Simulation summary

When LiAgO [#139] (started as I-4m2) is calculated with SevenNet-0 (machine-learned potential), the energy relative to the R3m phase is -196.5 meV/atom.
We ran PBE+D3 on Ga3Al2N2Sb3 [R3m] and found that its formation energy is -0.02 eV/atom.
When 4H-Ge (-2.4% biaxial strain in the (0001) plane) is calculated with RPBE, the mean atomic volume is 23.5 Å^3/atom. When unstrained Ge (Fd-3m) is measured, the volume is 22.64 Å³/atom (298 K, diffraction).
We ran PBE+D3(BJ) on CdCl2 [#166] (+1.5% uniaxial strain along [1-100], other dimensions held) (remark: without LO-TO splitting) and found that its highest optical phonon frequency at Γ is 221 cm-1.
We ran PET-OMat-S (machine-learned potential) on SrIn2S4 [Cccm] (+3% shear strain between [010] and [100]) and found that its E(ε) − E(0) is 1.192 meV/atom and its τ is 0.470 GPa.
We ran PET-MAD-S 1.6 (machine-learned potential) on ZrSiO4 [#13] (at 3 GPa) and found that its mean atomic volume is 11.0 Å^3/atom. Experiment gives ZrSiO4 (I41/amd) at ambient pressure a volume of 10.94 Å³/atom (diffraction).
When a sheet of Au2SO4 is calculated with DFT (PBE), the calculated direct band gap is 2.138 eV.
We ran GLLB-SC on a two-dimensional (2D) nanosheet of InGaS2 and found that its calculated direct band gap is 3.239 eV.